revTPSS predicts that Mo2As2P in Cm has a computed bandgap of 0.0 eV.
GAM gives SnMo3S2Se4Te2 in P3m1 a computed bandgap of 0.0 eV.
r2SCAN predicts that C6H17SbN2O5 in P-1 has a computed bandgap of 3.1 eV.
HSE06 gives GaCrB2O6 in R-3 (uud spin arrangement) a computed bandgap of 5.2 eV.
MVS gives Ca3Hf2S7 in I4/mmm a computed bandgap of 0.8 eV.
HSE06 gives Na2ScCoO4 (sodium scandium cobalt oxide) in P2/m a computed bandgap of 3.8 eV.
r2SCAN predicts that Co3Pd4Ni in Pmm2 (-0.5% uniaxial strain along [010]) has a computed bandgap of 0.0 eV.
SCAN+rVV10 gives Ba2CaMoO6 (barium calcium molybdenum oxide) in I4/m a computed bandgap of 2.6 eV.
PBEsol predicts that silver antimony disulfide in Pnma (biaxially strained by +1% in the (010) plane) has a computed bandgap of 1.2 eV. Experiment gives unstrained AgSbS2 (phase not stated) a band gap of 1.72 eV.
HSE06 gives the Au-Ag compound Au3Ag in Pmm2 a computed bandgap of 0.0 eV.
LMBJ gives chalcopyrite silver aluminum diselenide (uniaxial [110] strain of -1.6%) a computed bandgap of 2.4 eV. Experimentally, unstrained AgAlSe2 (I-42d) has a band gap of 2.55 eV.
HSE06@PBE gives monoclinic hafnium dioxide in P21/c a computed bandgap of 5.9 eV. When it is measured, the band gap is 5.7 eV (monoclinic).
PBEsol gives Ti4CN3 in Cmmm (uniaxial [010] strain of -0.8%) a computed bandgap of 0.0 eV.
HSE06+D3 gives C4H4O2 in P-1 a computed bandgap of 5.3 eV.
HSE12 gives BaGeAs2O8 in C2/m (+0.8% biaxial strain in the (001) plane) a computed bandgap of 5.4 eV.
HSE06 predicts that the Ir-Ni compound Ir7Ni5 in Pmm2 has a computed bandgap of 0.0 eV.